Al5Sb4As (I-4) was studied in GW (G₀W₀@PBE), where its computed band gap equals 1.69 eV.
When Ti (Im-3m) is measured, the volume is 17.68 Å³/atom (298 K, diffraction). Within CHGNet 0.3.0 (machine-learned potential), Ti (Im-3m) is found to have a V/N of 17.5 Å³ per atom.
ZrSi3C2Ge2 (R3m) (at 16 GPa) was studied in DFT (PBEsol), where its cell length a equals 2.957 Å, its cell length c equals 42.29 Å, its density ρ equals 5.361 g/cm3, its mean nearest-neighbor separation equals 2.063 Å, its shortest Si–X distance (X in the first shell) equals 1.797 Å and its longest Si bond length in the first coordination shell equals 2.575 Å.
Within RPBE, RuCaO3 (Pm-3m) (on the lattice of CaSnO3) is found to have a magnetic moment per atom of 0.48 μ_B/atom.
AsI3 (P6_3) was studied in HSE06@PBE, where its computed smallest direct gap equals 2.765 eV.
Ti3NbSi4 (Pmmm) (+1.2% biaxial strain in the (001) plane) was studied in DFT (PBE), where its average DOS within approximately ±0.2 eV of the Fermi level equals 0.602 states/eV per atom.
In2GaAl3P6 (Cm) (-1% uniaxial strain along [010]) was studied in DFT (PBEsol), where its longest Ga bond length in the first coordination shell equals 2.405 Å and its average transverse strain equals 0.263 %.
Zn2TeSe (P-4m2) (+1% biaxial strain in the (100) plane) was studied in DFT (PBE), where its cell length c equals 5.999 Å, its density ρ equals 5.222 g/cm3, its mean nearest-neighbor separation equals 2.560 Å, its shortest Se–X distance (X in the first shell) equals 2.526 Å, its longest Se bond length in the first coordination shell equals 2.540 Å and its lattice strain Δd/d0 of the (100) planes equals -0.628 %.
GaIn2AsSb2 (P3m1) (at 6 GPa) was studied in DFT (PBE), where its ΔV/V0 equals -10.35 %.
CoCaCl5 (C2/c) was studied in DFT (PBEsol) (remark: doubtful), where its average DOS within approximately ±0.4 eV of the Fermi level equals 0.386 states/eV per atom and its spin polarization around the Fermi energy equals -53.66 %.
Within revTPSS, a sheet of Hf2Se3S is found to have an electron band mass of 0.32 m0.
Hf4N3 (I4/mmm) was studied in DFT (PBEsol), where its V/N equals 13.0 Å³ per atom.
Within DFT (LDA), MoTaS4 (P-6m2) (remark: doubtful: it includes the strain energy of another functional's geometry) is found to have a formation energy from the elements of -1.14 eV per atom.
Within SevenNet-0 (machine-learned potential), TiCu2Ag (F-43m) is found to have a V/N of 14.7 Å³ per atom.
Within DFT (PBEsol), a sheet of Sn2S3Se (remark: doubtful) is found to have a valence band maximum below the vacuum level of 6.24 eV.
NiAuO2 (P6_3/mmc) (-1.5% uniaxial strain along [1-100]) was studied in DFT (PBEsol), where its cell length a equals 2.896 Å, its cell length c equals 12.08 Å, its density ρ equals 10.76 g/cm3, its mean nearest-neighbor separation equals 1.956 Å, its shortest Au–X distance (X in the first shell) equals 2.050 Å and its longest Au bond length in the first coordination shell equals 2.050 Å.
Within HSE06@PBE, Ga2YN3 (Cm) is found to have a computed smallest direct gap of 2.441 eV.
Measurements on Ag3PS4 (Pmn21) find an optical gap of 2.43 eV (at room temperature, by diffuse reflectance). Within PBE0, Ag3PS4 (Pmn2_1) is found to have a computed smallest direct gap of 3.009 eV.
Within r²SCAN+D3(BJ), 1T-IrTe2 (-1.5% biaxial strain in the (11-20) plane) is found to have an average DOS within approximately ±0.2 eV of the Fermi level of 0.525 states/eV per atom, a mean Fermi velocity ⟨vF⟩ of 6.205 10⁵ m/s, a strain energy of 3.282 meV/atom and a half-trace of the in-plane stress tensor (compression negative) of -1.569 GPa.
Within DFT (PBEsol), Ga2S2Te (I4_1md) (+1.2% biaxial strain in the (001) plane) is found to have an electron band mass of 0.39 m0.
Within DFT (PBE), RhRu (C2/m) is found to have a cell length a of 8.956 Å, a lattice parameter b of 2.692 Å, a cell length c of 4.683 Å, a density ρ of 12.18 g/cm3, a mean nearest-neighbor separation of 2.675 Å and a cell angle beta (conventional cell) of 99.84 deg.
Within DFT (PBEsol), hcp Mg (+1.5% uniaxial strain along [11-20]) (remark: doubtful) is found to have a strain energy of -0.552 meV/atom.
WMoO6 (P4mm) was studied in SevenNet-0 (machine-learned potential), where its wavenumber of the lowest-lying optical phonon at the Brillouin zone centre (negative if imaginary) equals -66.78 cm^-1.
Zr5CuPb3 (P63/mcm) (-1% biaxial strain in the (10-10) plane) was studied in EAM (force field), where its V/N equals 26.8 Å³ per atom.
zircon-type VGdO4 (+2% biaxial strain in the (110) plane) was studied in DFT (PBE), where its electron band mass equals 1.11 m0.
In the lab, SnO2 (P42/mnm) shows a band gap of 3.5 eV (n-type electrode). Within GW (G₀W₀@PBE), SnO2 (P42/nmc) is found to have a computed band gap of 1.49 eV.
Within MACE-MPA-0 (machine-learned potential), FeNi3 (I4/mmm) is found to have an E − E(R-3m) of -68.47 meV/atom.
Pd2Ag3LiH4 (Amm2) (+2% uniaxial strain along [100]) was studied in PET-MAD-S 1.6 (machine-learned potential), where its V/N equals 11.3 Å³ per atom.
Experiment gives Lu2Hf2O7 (defect-fluorite, Fm-3m) a density of 9.95 g/cm³. pyrochlore Lu2Hf2O7 (Fd-3m) was studied in DFT (PBEsol), where its density ρ equals 10.09 g/cm3, its mean nearest-neighbor separation equals 2.095 Å, its cell length a equals 10.25 Å and its mean bond length between the Hf site and its 6 nearest neighbours equals 2.048 Å.
PbSi3C2Ge2 (P3m1) (at 4 GPa) was studied in GFN1-xTB (tight binding) (remark: doubtful: the k-mesh, or the interpolation on it, may be too coarse), where its average DOS within approximately ±0.2 eV of the Fermi level equals 0.203 states/eV per atom.
Within LAK, HfZrGe2Se8 (Pmm2) (at 7.5 GPa) is found to have a computed band gap of 0.00 eV.
Within PBE+U, GdNiSn (Pnma) is found to have a magnetic moment per atom of 0.00 μ_B/atom.